In the lab, MnPSe3 (R-3) shows a band gap of 2.29 eV (295 K, optical transmission). Within G0W0@HSE06, MnPSe3 (R-3, #148) (lattice parameters and atomic positions from r2SCAN+rVV10) is found to have a calculated minimum vertical gap between the valence and conduction bands of 3.07 eV. baghdadite (ZrCa3Si2O9) was studied in r2SCAN+rVV10, where its calculated minimum vertical gap between the valence and conduction bands equals 5.28 eV. In experiments on FeCr2O4 (Fddd), the band gap is 2.5 eV (single crystal, 10 K, optical conductivity onset from reflectivity). Within HSE06 hybrid DFT, FeCr2O4 (Fd-3m) is found to have a calculated minimum vertical gap between the valence and conduction bands of 3.13 eV. As measured, SnS2 (P-3m1) has a smallest direct gap of 2.88 eV (optical measurement). 2H-SnS2 (lattice parameters and atomic positions from r2SCAN+rVV10) was studied in G0W0@HSE06, where its calculated minimum vertical gap between the valence and conduction bands equals 3.18 eV. K2AgIn3Se6 (C2/c) (on the r2SCAN+rVV10 structure) was studied in HISS, where its calculated minimum vertical gap between the valence and conduction bands equals 2.49 eV. As measured, RuGe (P213) has a band gap of 0.15 eV (B20 cubic, ceramic, electrical resistivity). Within r2SCAN meta-GGA, B20 RuGe is found to have a calculated minimum vertical gap between the valence and conduction bands of 0.28 eV. Within revPBE, KYTe2O6 (Pnma, #62) is found to have a calculated minimum vertical gap between the valence and conduction bands of 3.49 eV. As measured, In(OH)3 (Im-3) has a band gap of 5.17 eV. In(OH)3 (R-3) (on the r2SCAN structure) was studied in B3LYP, where its calculated minimum vertical gap between the valence and conduction bands equals 5.02 eV. Measurements on Cu2BaGeS4 (P3121) find a band gap of 2.49 eV (UV-vis diffuse reflectance). Cu2BaGeS4 (P3121, #152) (r2SCAN-optimized structure) was studied in PBE0, where its calculated minimum vertical gap between the valence and conduction bands equals 3.06 eV. Within DD-r2SCANH with spin-orbit coupling, Rb2CuVS4 (rubidium copper vanadium sulfide) (Fddd, #70) (lattice parameters and atomic positions from r2SCAN+rVV10) is found to have a calculated minimum vertical gap between the valence and conduction bands of 3.26 eV. Within HSEsol, antifluorite Be2C is found to have a calculated minimum vertical gap between the valence and conduction bands of 5.16 eV. Within DD-r2SCANH with spin-orbit coupling, foordite (Nb2SnO6) (r2SCAN-optimized structure) is found to have a calculated minimum vertical gap between the valence and conduction bands of 2.96 eV. Within GGA-PBE, Sr2SnSe5 (strontium tin selenide) (P21212, #18) is found to have a calculated minimum vertical gap between the valence and conduction bands of 0.98 eV. Within GGA-PBE, TaCl3 (C2/m) is found to have a calculated minimum vertical gap between the valence and conduction bands of 0.37 eV. Measurements on SrHfO3 (Pnma) find a band gap of 6.1 eV (film, spectroscopic ellipsometry). Within HSE06 hybrid DFT, SrHfO3 (strontium hafnium oxide) (Pnma, #62) is found to have a calculated minimum vertical gap between the valence and conduction bands of 5.86 eV. Within HSEsol, AsSeI (P21/c, #14) is found to have a calculated minimum vertical gap between the valence and conduction bands of 2.16 eV. Measurements on AuCsBr3 (I4/mmm) find a band gap of 1.6 eV. mixed-valence perovskite AuCsBr3 (lattice parameters and atomic positions from r2SCAN+rVV10) was studied in HISS, where its calculated minimum vertical gap between the valence and conduction bands equals 0.97 eV. Experimentally, CaSiN2 (Pbca) has an optical gap of 4.5 eV (at an unstated temperature, by diffuse reflectance). Within revPBE, CaSiN2 (Pbca) is found to have a calculated minimum vertical gap between the valence and conduction bands of 3.46 eV. δ-PbCsI3 (Pnma, #62) was studied in HSE06 hybrid DFT, where its calculated minimum vertical gap between the valence and conduction bands equals 3.28 eV. Within BEEF-vdW, GdNO5H2 (P21, #4) is found to have a calculated minimum vertical gap between the valence and conduction bands of 2.89 eV. Within DD-r2SCANH, RbAuI3 (rubidium gold iodide) (C2/m, #12) (lattice parameters and atomic positions from r2SCAN+rVV10) is found to have a calculated minimum vertical gap between the valence and conduction bands of 1.03 eV. Within r2SCAN0, CsBi3Se5 (cesium bismuth selenide) (Pnma, #62) is found to have a calculated minimum vertical gap between the valence and conduction bands of 2.39 eV. Within mTASK, Tl2Hg3S4 (thallium mercury sulfide) (C2/c, #15) (lattice parameters and atomic positions from r2SCAN+rVV10) is found to have a calculated minimum vertical gap between the valence and conduction bands of 2.76 eV. In experiments on CsDyZnTe3 (Cmcm), the band gap is 2.12 eV (orthorhombic, approximate). CsDyZnTe3 (cesium dysprosium zinc telluride) (Cmcm, #63) (lattice parameters and atomic positions from r2SCAN+rVV10) was studied in an optimally tuned hybrid (remark: 4f levels left out), where its calculated minimum vertical gap between the valence and conduction bands equals 2.66 eV.